With r2SCAN, we obtain for Pb3Si5 (Pmm2) a DOS within ~0.2 eV of E_F of 0.207 states/eV per atom. Calculations on TaPBr (P-6m2) with LDA yield a calculated electronic band gap of 0.00 eV. Calculations on Al4PAs3 (Amm2) with MACE-MPA-0 (machine-learned potential) yield an average volume per atom of 22.7 A^3/atom. With GFN1-xTB (tight binding), we obtain for hcp Cu an average volume per atom of 14.0 A^3/atom. When Cu (Fm-3m) is measured, the volume is 11.79 Å³/atom (293 K, diffraction). Calculations on HgCuSTe (P3m1) with PBEsol yield a lowest zone-centre optic mode frequency (negative when imaginary) of 35.19 cm^-1. With PBE, we obtain for KMgF3 fluoroperovskite an average volume per atom of 13.2 A^3/atom. As measured, it has a volume of 12.67 Å³/atom (diffraction). Calculations on Sc2Ru3Ni3C2 (P-4m2) (-1% biaxial strain in the (001) plane) with PBE yield a DOS within ~0.2 eV of E_F of 0.639 states/eV per atom, a strain-induced change in total energy of 3.068 meV atom⁻¹ and an average in-plane normal stress (+ tensile, − compressive) of -3.971 GPa. With PBEsol+SOC, we obtain for Zr2CN (P4/mmm) (+3% biaxial strain in the (100) plane) a DOS within ~0.2 eV of E_F of 0.267 states/eV per atom and a Fermi-surface average of v_F of 7.738 10⁵ m/s. With PBE, we obtain for Ga6Al2NP7 (Pm) (-1.6% biaxial strain in the (100) plane) a hole effective mass m_h* harmonically averaged over directions of 0.237 m_0, a strain-induced change in total energy of 6.023 meV atom⁻¹ and an average in-plane normal stress (+ tensile, − compressive) of -2.979 GPa. Calculations on Co7Ge2Si2 (P3m1) ((10-10)-plane biaxial strain: -1%) with LDA yield a DOS within ~0.4 eV of E_F of 1.059 states/eV per atom, a spin polarisation near the Fermi level of -13.17 %, a maximum local spin moment of 0.550 Bohr magnetons, a strain-induced change in total energy of 2.298 meV atom⁻¹ and an average in-plane normal stress (+ tensile, − compressive) of -3.083 GPa. With PW91, we obtain for orthorhombic InS (Pnnm) (+3% shear strain between [100] and [001]) a calculated minimum vertical band gap of 1.568 eV. Experimentally, unstrained InS (orthorhombic, Pnnm) has a smallest direct gap of 2.58 eV (single crystal, 10 K, optical absorption). With PBE+D3(BJ), we obtain for HfPt3S8 (C2/m) a compression modulus of 43 GPa. Calculations on LaAlO3 (Imma) (sheared by +3.38% between the [100] and [010] axes) with HSE06@PBE yield a calculated electronic band gap of 5.97 eV. Experiment gives unstrained LaAlO3 (perovskite) a band gap of 5.6 eV (d-state bandgap). With PBEsol, we obtain for Ba2TiPbO6 (P4/mmm) an average volume per atom of 14.0 A^3/atom. Calculations on TiVC2 (Imma) with PBEsol yield an average volume per atom of 9.3 A^3/atom. With MACE-MPA-0 (machine-learned potential), we obtain for ZrTi3V2N6 (Pmm2) an enthalpy of formation of -1.48 eV/atom. Calculations on spinel CdIn2O4 with LDA yield a calculated electronic band gap of 1.00 eV. Calculations on zinc-blende AlP (F-43m) ([110] axis strained uniaxially by +1.2%) with PBE yield a hole effective mass m_h* harmonically averaged over directions of 0.345 m_0, a strain-induced change in total energy of 1.144 meV atom⁻¹ and a tension-positive uniaxial stress of 1.461 GPa. Calculations on SnCdO2 (P4mm) with HSE06@PBE yield a calculated electronic band gap of 1.18 eV. Calculations on hafnon (HfSiO4) (sheared by +4.5% between the [110] and [001] axes) with PBEsol yield a mean distance to the closest neighbouring atom of 1.706 Å, a minimum first-shell coordination distance d_min of Hf of 2.086 Å and a d_max from Hf to its first coordination shell of 2.280 Å. Calculations on MnSnSe3 (R3) (in the ferromagnetic phase) with r2SCAN yield a calculated electronic band gap of 0.00 eV. With PBE, we obtain for ZrTaCu2 (P4mm) a DOS within ~0.4 eV of E_F of 0.884 states/eV per atom. Calculations on WCrN (P4/nmm) (+1% uniaxial strain along [110]) with rSCAN yield a DOS within ~0.2 eV of E_F of 0.447 states/eV per atom. With PET-OMat-S (machine-learned potential), we obtain for TaNbGa6 (P4/mmm) a compression modulus of 126 GPa. With PBEsol, we obtain for Ge3Si (P3m1) ((0001)-plane biaxial strain: -0.75%) a relative change in the (0001) interplanar spacing of 0.274 %. With PBEsol, we obtain for LiBiO3 (R-3) a density of 7.042 g/cm³, a mean distance to the closest neighbouring atom of 2.098 Å, a length of lattice vector a of 5.467 Å and a minimum Bi–neighbor distance d_min of 2.098 Å. Calculations on Co6ZnGeC2 (P4/mmm) ((001)-plane biaxial strain: -0.8%) with r2SCAN yield a calculated electronic band gap of 0.00 eV. With PET-OMAD-S (machine-learned potential), we obtain for MgGa2As2 (Cmmm) (remark: without LO-TO splitting) a highest Γ-point phonon frequency of 226 cm^-1. Calculations on PdIr (R-3m) (-2.4% biaxial strain in the (0001) plane) with PBEsol yield a DOS within ~0.2 eV of E_F of 1.285 states/eV per atom, a Fermi-surface average of v_F of 4.001 10⁵ m/s, a strain-induced change in total energy of 33.56 meV atom⁻¹ and an average in-plane normal stress (+ tensile, − compressive) of -16.30 GPa. With GFN1-xTB (tight binding), we obtain for ZrSi5N8 (R-3m) an average volume per atom of 9.5 A^3/atom. With PET-OMat-S (machine-learned potential), we obtain for AlBSb2 (P3m1) an enthalpy of formation of 0.32 eV/atom. With RPBE, we obtain for Ga3AlN4 (P-43m) an average volume per atom of 12.0 A^3/atom.